Simulation summary

Pt on 2-plane ZnS on Ge(110) by GGA-PBEsol → log10 DOS at mid-gap 13.75 per eV and cm², separation work 0.965 J/m2
KCu$_{2}$O$_{4}$ (No. 65) by r²SCAN → net magnetization 0.14 μB/atom
As$_{2}$TeSe$_{2}$ (No. 14), H$_{i}$ by the study of a defect (r²SCAN+rVV10, against HSE06's band edges) → defect formation energy for a midgap Fermi level, minimized over the allowed atomic chemical potentials 1.58 eV
CePdBi (No. 194) by r²SCAN+rVV10 → maximum magnetic moment on an individual atom 1.03 μB, saturation magnetisation μ_0M_s 0.15 T, absolute spin polarisation at the Fermi level 73 %, energy of the lowest non-ferromagnetic order relative to the ferromagnetic state 2 meV per magnetic atom
InGaO$_{3}$ II by r²SCAN+rVV10 → mass density 6.76 g/cc, decomposition energy (negative if stable) -5 meV atom⁻¹, atomisation energy per atom 4.88 eV atom⁻¹
cubic CsPbCl3 (Pm-3m) by r²SCAN+rVV10 → mass density 4.16 g/cc, decomposition energy (negative if stable) 27 meV atom⁻¹, atomisation energy per atom 3.37 eV atom⁻¹; vs lab value: density = 4.168 g/cm³ (cubic perovskite, 323 K, X-ray density)
RbYS$_{2}$ (No. 166) by r²SCAN → computed bandgap energy 2.74 eV; vs lab value: RbYS2 (R-3m): band gap = 4.04 eV (doped, band edge in photoluminescence excitation)
MoSe2: monolayer MoSe2 with 1 F, 1 Mo and 1 O added, and 1 Se removed, structure ef604a by our DFT code (PBEsol) → ΔE vs. initial structure -0.35 eV
SrSi$_{2}$O$_{5}$ (No. 31) by r²SCAN+rVV10 → computed E$_{g}$^dir 5.55 eV
KHgF3 (Pnma) by r²SCAN → net magnetization 0.00 μB/atom
CaRu6P4 (P-6m2) by r²SCAN → volume 13.9 Å3/atom
Al-doped 4H-SiC (N_Al = 10^18.35 cm⁻³, T$_{growth}$ = 1200 °C, anion share = 1) by HSE06 with charged-cell correction → acceptor level E$_{A}$ 0.213 eV
NbFeB (No. 189) by r²SCAN → volume 11.1 Å3/atom; vs lab value: volume = 11.22 Å³/atom (diffraction)
rock-salt CsH (Fm-3m) by the study of doping limits (r²SCAN, against HSE06's band edges) → p-type Fermi-level pinning energy above the valence-band maximum 1.97 eV, E$_{CBM}$ − E$_{pin}$ for n-type doping -0.25 eV
MgIr$_{3}$ (No. 44) by r²SCAN → mass density 17.34 g/cc, decomposition energy (negative if stable) -24 meV atom⁻¹, atomisation energy per atom 6.05 eV atom⁻¹, DOS at E$_{F}$ 0.43 per eV per atom
ScFeP (No. 62) by r²SCAN → maximum magnetic moment on an individual atom 2.44 μB, saturation magnetisation μ_0M_s 0.54 T, absolute spin polarisation at the Fermi level 69 %, energy of the lowest non-ferromagnetic order relative to the ferromagnetic state 48 meV per magnetic atom
TmAl$_{3}$S$_{6}$ (No. 97) by r²SCAN → ΔE$_{f}$ -1.46 eV atom⁻¹
ZrMnP (No. 62) by r²SCAN → mass density 6.62 g/cc, decomposition energy (negative if stable) -58 meV atom⁻¹, atomisation energy per atom 5.20 eV atom⁻¹, DOS at E$_{F}$ 0.27 per eV per atom
LiIrP (P4/nmm) by r²SCAN+rVV10 → mass density 8.52 g/cc, atomisation energy per atom 4.91 eV atom⁻¹, DOS at E$_{F}$ 0.45 per eV per atom
BaLa4Pt4Au (Cmcm) by r²SCAN+rVV10 → computed bandgap energy 0.00 eV
3C-SiC:NV⁻ (side Ge, back Sn, strain ε = (0%, +1%, −1%)) by VASP (PBE) → fine-structure parameter D 1547 MHz, isotropic hyperfine coupling of ¹³C at C1 81.1 MHz, anisotropic component b of the hyperfine interaction with ¹³C at C1 21.3 MHz
Ca2SiS4 (Pnma) by r²SCAN → ΔE$_{f}$ -1.77 eV atom⁻¹
TlAcTe$_{2}$ (No. 225), (111) face by r²SCAN+rVV10 → valence band maximum below the vacuum level 4.74 eV
ThNiC$_{2}$ (No. 38) by r²SCAN → computed bandgap energy 0.00 eV
LiPt (Pm-3m), (310) surface by GGA-PBE → E$_{surf}$ 1.18 J/m2
LiIrS$_{2}$ (No. 164), face: (0 0 1) by r²SCAN+rVV10 → A({0001})/A$_{total}$ from the Wulff construction 22 %
NaHf$_{3}$Pd$_{5}$ (No. 129), (001) face by r²SCAN+rVV10 → E$_{surf}$ 0.24 J/m2
PtTe$_{5}$ (No. 10) by r²SCAN+D4 → ΔE$_{f}$ -0.17 eV atom⁻¹
YPdTe (No. 216), (111) face by r²SCAN+rVV10 → E$_{surf}$ 0.54 J/m2
Cu$_{6}$Ga$_{4}$S$_{9}$ (No. 8) by r²SCAN → volume 18.0 Å3/atom
RhAsO$_{4}$ (No. 109), (101) face by r²SCAN+rVV10 (remark: may be polar) → E$_{surf}$ 1.64 J/m2
Hf$_{2}$Tl$_{3}$C (No. 164), (0001) face, same orientation, cut at a different position by r²SCAN+rVV10 → E$_{vac}$ − E$_{F}$ 3.91 eV